Calculated properties

As measured, ZrMo2 (Fd-3m) has a = 7.589 Å and a density of 8605 kg/m³ (C15 Laves, polycrystal, theoretical density from lattice constant, XRD). C15 ZrMo2 was studied in r²SCAN, where its lattice constant a equals 7.600 Å, its ρ_calc equals 8.567 g/cc and its average nearest-neighbor distance equals 2.842 Å.
CuSbAs [P2_13, no. 198] (pressure: 1 GPa) was studied in r²SCAN, where its lattice constant a equals 6.159 Å, its ρ_calc equals 7.400 g/cc, its average nearest-neighbor distance equals 2.529 Å and its average of the 6 shortest interatomic distances from the Cu site equals 2.557 Å.
CaHfN2 [R-3m, no. 166] (P2/m ordering) was studied in r²SCAN, where its lattice constant a equals 3.373 Å, its lattice constant c equals 16.12 Å, its ρ_calc equals 7.894 g/cc and its average nearest-neighbor distance equals 2.293 Å.
Cd6S5Te [R3, no. 146] (pressure: 1.5 GPa) was studied in HSE, where its lattice constant a equals 7.290 Å, its lattice constant c equals 20.57 Å, its ρ_calc equals 5.063 g/cc, its average nearest-neighbor distance equals 2.551 Å, its shortest Cd nearest-neighbour distance equals 2.515 Å and its first-shell Cd bond distance (max.) equals 2.769 Å.
Within GGA-PBEsol, SrIrIn [Pnma, no. 62] is found to have a lattice constant a of 7.535 Å, a lattice constant b of 4.442 Å, a lattice constant c of 8.290 Å, a ρ_calc of 9.448 g/cc and an average nearest-neighbor distance of 2.883 Å.
Experimentally, CF4 (C2/c) has a = 8.435, b = 4.32, c = 8.48 Å (diffraction, on the paper's own axes). CF4 [C2/c, no. 15] was studied in r²SCAN+D3(BJ) (remark: doubtful), where its lattice constant a equals 8.354 Å, its lattice constant b equals 4.213 Å, its lattice constant c equals 8.261 Å and its average nearest-neighbor distance equals 1.324 Å.
Within r²SCAN, Ni3Zn2Sn [P-3m1, no. 164] is found to have a lattice constant a of 4.161 Å, a lattice constant c of 5.155 Å, a ρ_calc of 9.141 g/cc, an average nearest-neighbor distance of 2.485 Å, a shortest Sn nearest-neighbour distance of 2.567 Å and a first-shell Sn bond distance (max.) of 2.577 Å.
Ba2Ca2Sb2Se [I4/mmm] was studied in HSE, where its lattice constant a equals 5.367 Å, its lattice constant c equals 18.08 Å, its ρ_calc equals 4.320 g/cc and its average nearest-neighbor distance equals 3.071 Å.
Within GGA-PBEsol, BaCaFeN2 [C2/m, no. 12] is found to have a lattice constant a of 12.15 Å, a lattice constant b of 4.935 Å, a lattice constant c of 8.140 Å, a ρ_calc of 4.649 g/cc, an average nearest-neighbor distance of 2.090 Å and a lattice angle β of the conventional cell of 130.1 deg.
Within r²SCAN, Ag7Cu [C2/m, no. 12] is found to have a lattice constant a of 9.616 Å, a lattice constant b of 2.859 Å, a lattice constant c of 9.878 Å, a ρ_calc of 10.24 g/cc, an average nearest-neighbor distance of 2.777 Å and a lattice angle β of the conventional cell of 102.1 deg.
Rh2Al3 [P-3m1, no. 164] was studied in r²SCAN, where its lattice constant a equals 4.159 Å, its lattice constant c equals 5.096 Å, its ρ_calc equals 6.237 g/cc and its average nearest-neighbor distance equals 2.500 Å.
Experiment gives unstrained Ti2AlN (H phase, P63/mmc) a density of 4.29 g/cm³ (from X-ray lattice parameters). Experiment gives unstrained Ti2AlN (hexagonal H phase, P63/mmc) a = 2.994 Å. MAX-phase Ti2AlN (-1.5% biaxial strain parallel to (11-20)) was studied in r²SCAN, where its lattice constant a equals 2.954 Å, its lattice constant c equals 13.41 Å, its ρ_calc equals 4.432 g/cc, its average nearest-neighbor distance equals 2.239 Å, its shortest Al nearest-neighbour distance equals 2.781 Å and its first-shell Al bond distance (max.) equals 3.005 Å.
Within r²SCAN, Sc4Pd2AgIn [R-3m, no. 166] is found to have a lattice constant a of 4.793 Å, a lattice constant c of 23.56 Å, a ρ_calc of 6.538 g/cc, an average nearest-neighbor distance of 2.888 Å, a shortest Sc nearest-neighbour distance of 2.852 Å and a first-shell Sc bond distance (max.) of 3.379 Å.
SrMgO4 [C2, no. 5] (+1.5% biaxial strain parallel to (100)) was studied in HSE, where its lattice constant a equals 6.439 Å, its lattice constant b equals 3.875 Å, its lattice constant c equals 6.745 Å, its ρ_calc equals 3.890 g/cc, its average nearest-neighbor distance equals 1.753 Å and its shortest O nearest-neighbour distance equals 1.477 Å.
Within r²SCAN+D3(BJ), ZrTaSnS6 [Cm] (+1% biaxial strain in the (001) plane) is found to have a lattice constant a of 13.41 Å, a lattice constant b of 3.593 Å, a lattice constant c of 8.559 Å, a ρ_calc of 4.847 g/cc, an average nearest-neighbor distance of 2.501 Å and a shortest Sn nearest-neighbour distance of 2.561 Å.
AgSnTlS3 [Cmcm] (+0.8% biaxial strain in the (001) plane) was studied in r²SCAN, where its lattice constant a equals 3.893 Å, its lattice constant b equals 14.25 Å, its lattice constant c equals 10.52 Å, its ρ_calc equals 6.002 g/cc, its average nearest-neighbor distance equals 2.527 Å and its shortest Sn nearest-neighbour distance equals 2.614 Å.
IrSiP [Pmn21] was studied in r²SCAN, where its lattice constant a equals 2.867 Å, its lattice constant b equals 5.289 Å, its lattice constant c equals 6.017 Å, its ρ_calc equals 9.146 g/cc, its average nearest-neighbor distance equals 2.322 Å and its shortest Si nearest-neighbour distance equals 2.297 Å.
Measurements on unstrained WSi2 (CrSi2 type (C40), P6222) find a density of 10.12 g/cm³ (X-ray density). Measurements on unstrained WSi2 (CrSi2 type, hexagonal, P6222) find a = 4.614, c = 6.414 Å (300 K). Within r²SCAN, hexagonal WSi2 [P6222] (+2% uniaxial strain along [0001]) is found to have a lattice constant a of 4.557 Å, a lattice constant c of 6.744 Å, a ρ_calc of 9.857 g/cc, an average nearest-neighbor distance of 2.594 Å, a shortest W nearest-neighbour distance of 2.610 Å and a first-shell W bond distance (max.) of 2.654 Å.
Within r²SCAN, Cd2Pb2SnSe5 [I4/mmm] (at 4 GPa) is found to have a lattice constant a of 4.152 Å, a lattice constant c of 28.93 Å, a ρ_calc of 7.675 g/cc, an average nearest-neighbor distance of 2.813 Å and an average of the 6 shortest interatomic distances from the Cd site of 2.883 Å.
Within r²SCAN, ZnGaNO [Pca2_1, no. 29] is found to have a lattice constant a of 5.573 Å, a lattice constant b of 6.425 Å, a lattice constant c of 5.216 Å, a ρ_calc of 5.872 g/cc, an average nearest-neighbor distance of 1.937 Å and a shortest Ga nearest-neighbour distance of 1.920 Å.
Within r²SCAN, Zn5HgSe6 [P1] is found to have a lattice constant a of 4.043 Å, a lattice constant b of 6.920 Å, a lattice constant c of 10.03 Å, a ρ_calc of 6.434 g/cc and an average nearest-neighbor distance of 2.479 Å.
NaLaTi2O6 [P4/mmm, no. 123] (pressure: 2.5 GPa) was studied in r²SCAN, where its lattice constant a equals 3.850 Å, its lattice constant c equals 7.796 Å, its ρ_calc equals 5.082 g/cc, its average nearest-neighbor distance equals 2.075 Å, its shortest Na nearest-neighbour distance equals 2.722 Å and its first-shell Na bond distance (max.) equals 2.829 Å.
MgPb3Sn2Se6 [P3m1, no. 156] was studied in r²SCAN, where its lattice constant a equals 4.241 Å, its lattice constant c equals 20.99 Å, its ρ_calc equals 6.892 g/cc, its average nearest-neighbor distance equals 2.980 Å, its shortest Se nearest-neighbour distance equals 2.835 Å and its first-shell Se bond distance (max.) equals 3.099 Å.
Within GGA-PBEsol, Pt5NiP [P4/mmm] is found to have a lattice constant a of 3.849 Å, a lattice constant c of 6.855 Å, a ρ_calc of 17.41 g/cc and an average nearest-neighbor distance of 2.502 Å.
La3Pt3InGaSn [Pm, no. 6] (-1.5% biaxial strain parallel to (100)) was studied in r²SCAN, where its lattice constant a equals 7.614 Å, its lattice constant b equals 4.126 Å, its lattice constant c equals 7.480 Å, its ρ_calc equals 10.53 g/cc, its average nearest-neighbor distance equals 2.866 Å and its shortest In nearest-neighbour distance equals 2.855 Å.
VMnIrRh [Pmmm, no. 47] (+1.5% biaxial strain parallel to (001)) was studied in GGA-PBEsol (remark: doubtful), where its lattice constant a equals 3.677 Å, its lattice constant b equals 3.825 Å, its lattice constant c equals 3.730 Å, its ρ_calc equals 12.69 g/cc, its average nearest-neighbor distance equals 2.619 Å and its shortest Mn nearest-neighbour distance equals 2.619 Å.
Within HSE, KBa2O6I [R-3, no. 148] is found to have a lattice constant a of 6.230 Å, a lattice constant c of 14.58 Å, a ρ_calc of 5.454 g/cc and an average nearest-neighbor distance of 2.106 Å.
Y2CoWO6 [R-3] (no spin) was studied in r²SCAN, where its lattice constant a equals 5.635 Å, its ρ_calc equals 7.702 g/cc and its average nearest-neighbor distance equals 2.036 Å.
Within HSE, Cd3Zn5S4Se4 [P3m1, no. 156] (pressure: 2 GPa) is found to have a lattice constant a of 3.994 Å, a lattice constant c of 26.48 Å, a ρ_calc of 5.032 g/cc, an average nearest-neighbor distance of 2.422 Å, a shortest Zn nearest-neighbour distance of 2.318 Å and a first-shell Zn bond distance (max.) of 2.447 Å.
Within r²SCAN, BaCuZn2 [Cmcm, no. 63] (+3% biaxial strain parallel to (100)) is found to have a lattice constant a of 4.005 Å, a lattice constant b of 12.11 Å, a lattice constant c of 7.731 Å, a ρ_calc of 5.875 g/cc, an average nearest-neighbor distance of 2.703 Å and a shortest Ba nearest-neighbour distance of 3.271 Å.
Within GGA-PBEsol, Ni3Pd3AgBi [Amm2, no. 38] (spin polarisation off) is found to have a lattice constant a of 3.924 Å, a lattice constant b of 7.853 Å, a lattice constant c of 7.450 Å, a ρ_calc of 11.75 g/cc and an average nearest-neighbor distance of 2.645 Å.
Fe3Co4Ni5 [Pmm2, no. 25] (+1% biaxial strain parallel to (001)) was studied in GGA-PBEsol, where its lattice constant a equals 3.519 Å, its lattice constant b equals 3.520 Å, its lattice constant c equals 10.31 Å, its ρ_calc equals 9.058 g/cc, its average nearest-neighbor distance equals 2.448 Å and its shortest Fe nearest-neighbour distance equals 2.439 Å.